Calculated properties

Crystal	Space group	System	Functional	Remark	Result	experiment
ordered AlAs<sub>0.5</sub>Sb<sub>0.5</sub>	R3m	uniaxial strain ε = +1% along [11-20]	hybrid DFT (HSE06)	-	computed smallest direct gap 1.071 eV	-
cesium magnesium chloride Cs<sub>2</sub>MgCl<sub>4</sub>	I4/mmm	lattice fixed to that of Cs<sub>2</sub>CdCl<sub>4</sub>	hybrid DFT (HSE06)	-	computed smallest direct gap 6.044 eV	-
wurtzite BN	-	uniaxial strain ε = +2.4% along [11-20]	mBJ	-	computed smallest direct gap 9.314 eV	BN (hexagonal layered, P63/mmc): smallest direct gap = 6.36 eV (film, 300 K, photocurrent excitation spectroscopy)
wurtzite CdSe	P6<sub>3</sub>mc	biaxially strained by -1% in the (10-10) plane	hybrid DFT (HSE06)	-	computed smallest direct gap 1.575 eV	unstrained CdSe (P63mc): band gap = 1.7 eV (300 K)
MgSe2	Pnnm	on the lattice of MgTe2	hybrid DFT (HSE06)	-	computed smallest direct gap 1.700 eV	-
Ag<sub>2</sub>HgSiSe<sub>3</sub>Te	Cm	(001) biaxial strain, ε<sub>∥</sub> = +1.5%, ε<sub>⊥</sub> = 0	hybrid DFT (HSE06)	-	computed smallest direct gap 0.804 eV; energy relative to the unstrained structure 3.662 meV atom⁻¹; average in-plane stress (σ<sub>xx</sub> + σ<sub>yy</sub>)/2 (tensile > 0) 1.395 GPa	-
PoCl	C2/m	(001) biaxial strain, ε<sub>∥</sub> = +2.25%, ε<sub>⊥</sub> = 0	HSE06+D3(BJ)	-	computed smallest direct gap 1.000 eV	-
Al<sub>4</sub>NPAs<sub>2</sub>	P-4m2	-	hybrid DFT (HSE06)	-	computed smallest direct gap 1.460 eV	-
LaAuSO<sub>2</sub>	P2<sub>1</sub>	(001) biaxial strain, ε<sub>∥</sub> = -3.6%, ε<sub>⊥</sub> = 0	evGW0@r2SCAN	-	computed smallest direct gap 3.288 eV	-
Al3InAs4	P-43m	-	DFT (r2SCAN)	-	computed smallest direct gap 1.881 eV	-
HfRuI6	P-31m	-	HISS	-	computed smallest direct gap 3.289 eV	-
scandium indium aluminum oxide ScIn<sub>2</sub>AlO<sub>6</sub>	C2/m	-	HSE12s	-	computed smallest direct gap 3.596 eV	-
barium zirconium oxide BaZrO<sub>3</sub>	I4/mcm	-	DFT (r2SCAN)	-	computed smallest direct gap 3.748 eV	BaZrO3 (cubic perovskite, Pm-3m): smallest direct gap = 5.3 eV (Gamma-Gamma)
MgCu2GeTe4	I-42m	on the lattice of MgCu2SiTe4	TPSSh	doubtful	computed smallest direct gap 0.819 eV	-
yttrium scandium aluminum nitride Y<sub>2</sub>Sc<sub>2</sub>AlN<sub>5</sub>	R3m	uniaxial strain ε = -2% along [1-100]	hybrid DFT (HSE06)	-	computed smallest direct gap 1.937 eV; energy relative to the unstrained structure 4.627 meV atom⁻¹; uniaxial stress (+ tensile, − compressive) -6.334 GPa	-
ordered Ga<sub>0.25</sub>Al<sub>0.75</sub>P<sub>0.25</sub>Sb<sub>0.75</sub>	R3m	-	hybrid DFT (HSE06)	doubtful	computed smallest direct gap 0.224 eV	-
lithium tin fluoride LiSnF<sub>3</sub>	R3m	-	MS1	-	computed smallest direct gap 4.326 eV	-
ZnCdAt4	P2221	-	optB88-vdW	-	computed smallest direct gap 1.428 eV	-
ordered Cs<sub>0.5</sub>K<sub>0.5</sub>RbTe	P-3m1	-	WC	-	computed smallest direct gap 1.571 eV	-
ordered BeHg<sub>2</sub>Te<sub>0.5</sub>Se<sub>2.5</sub>	Cm	-	DFT (LDA)	doubtful: the gap is so narrow that the bands may be crossed or inverted	computed smallest direct gap 0.105 eV	-
CaSnBr4	C2/m	-	HSEsol	-	computed smallest direct gap 3.307 eV	-
RbK4AuAs2	R-3m	-	DFT-PBEsol	-	computed smallest direct gap 1.089 eV	-
beryllium zinc oxide BeZn<sub>3</sub>O<sub>4</sub>	I-42m	pressurized to 7.5 GPa	hybrid DFT (HSE06)	-	computed smallest direct gap 3.509 eV	-
Be2Hg2Se3Te	R3m	-	hybrid DFT (HSE06)	-	computed smallest direct gap 0.204 eV	-
SnPbBe<sub>2</sub>SeTe<sub>3</sub>	Pm	-	hybrid DFT (HSE06)	-	computed smallest direct gap 1.369 eV	-
ordered AuIn<sub>0.5</sub>Al<sub>0.5</sub>SSe	C2	biaxially strained by -2% in the (010) plane	DFT (LDA)	-	computed smallest direct gap 1.754 eV	-
BAs	R-3m	on the lattice of BP	GW (G₀W₀@PBEsol)	-	computed smallest direct gap 3.113 eV	unstrained BAs (F-43m): smallest direct gap = 4.12 eV (298 K, ellipsometry)
cesium potassium cobalt selenide Cs<sub>2</sub>KCo<sub>3</sub>Se<sub>6</sub>	C2/m	biaxially strained by +2.4% in the (100) plane	B1WC	-	computed smallest direct gap 1.739 eV	-
ordered In<sub>0.5</sub>Ga<sub>0.5</sub>As<sub>0.5</sub>Sb<sub>0.5</sub>	Pmm2	-	hybrid DFT (HSE06)	-	computed smallest direct gap 0.299 eV	-
SiTe2	Ibam	+1.5% biaxial strain in the (001) plane, other dimensions held	HSE06+D3(BJ)	-	computed smallest direct gap 0.722 eV; energy relative to the unstrained structure 1.488 meV atom⁻¹; average in-plane stress (σ<sub>xx</sub> + σ<sub>yy</sub>)/2 (tensile > 0) 0.479 GPa	-
Cs2Ga2As2O	C2/m	+4.5% shear strain between [100] and [010]	PBE0	-	computed smallest direct gap 2.428 eV; energy relative to the unstrained structure 4.017 meV atom⁻¹; shearing stress (τ) 1.062 GPa	-
chalcopyrite CuBS<sub>2</sub>	-	uniaxial strain ε = +1% along [110]	hybrid DFT (HSE06)	-	computed smallest direct gap 2.741 eV	unstrained CuBS2 (I-42d): band gap = 3.61 eV (powder, UV-Vis diffuse reflectance)